DFT results

formula; space group; case; functional; mean atomic volume [Å³/atom]; experiment
Ge2SSe; R-3m, No. 166; -; LDA; 19.8; -
NaSrIn3P4; P-43m, No. 215; -; GGA-PBEsol; 27.2; -
LiBiO2; P4mm; -; r²SCAN+D4; 14.0; LiBiO2 (Ibam): volume 14.51 Å³/atom (diffraction)
Ge2SbAsSe5; P3m1, No. 156; -; rev-vdW-DF2; 23.9; -
NbFeCoSi; F-43m, No. 216; +3% uniaxial strain along [110]; GGA-PBEsol; 12.3; -
Ga3AgSn; R3m; -; GGA-PBEsol; 19.4; -
α-quartz GeO2; P3121; -; GGA-PBE; 14.4; volume 13.54 Å³/atom (298 K, diffraction)
RbMgF3; Pm-3m; -; PET-OMat-S (machine-learned potential); 14.1; -